First-principles data

monoclinic silver monoxide(001) surface (P21/c), 10.7 Å film | PBE | computed band gap 0.00 eV [measured: bulk AgO (P21/c): band gap = 1.0 eV (lower end of a quoted experimental range)]
Na6ZnGe2 (C2/m), (010) surface, 7.8 Å film | vdW-DF | computed band gap 0.00 eV
trigonal ordered Sn0.25Ge0.75(11-20) surface (P3m1), 6.3 Å film, hydrogen-capped | PBE | computed band gap 1.65 eV
cubic gallium(III) antimonide(110) surface, 13.0 Å film | PBEsol+D3(BJ) | computed band gap 0.46 eV [measured: bulk GaSb (F-43m): band gap = 0.67 eV]
orthorhombic zirconium(II) iodide (Pmn21), 2D form, 2 layers | LDA | computed band gap 0.28 eV [measured: bulk ZrI2 (β (WTe2 type), Pmn21): band gap = 0.1 eV (approximate, electrical)]
titanium(IV) oxide(B), (100) slab, 11.5 Å film | HSE06 | computed band gap 4.50 eV [measured: TiO2 (TiO2 (B), C2/m): band gap = 3.0 eV (n-type)]
tetragonal ordered Ba0.5Sr0.25Ca0.25SnO3 (I4/mmm) | HSE06@PBE | computed band gap 3.34 eV
ordered W0.5Mo0.5Se1.5Te0.5, 2D form | HSE03 | computed band gap 1.65 eV
orthorhombic CsCNO(100) surface (Pnma), 3.9 Å film | HSE06@PBE | computed band gap 5.71 eV
monoclinic SnSi5Ge5C (Pm) | SCAN | computed band gap 0.00 eV
BiSeI (Pnma), (010) surface, 6.3 Å film | r²SCAN | computed band gap 1.65 eV [measured: bulk BiSeI (Pnma): optical gap = 1.28 eV (optical absorption)]
monoclinic TaNb5CN2 (Cm) | PBEsol | computed band gap 0.00 eV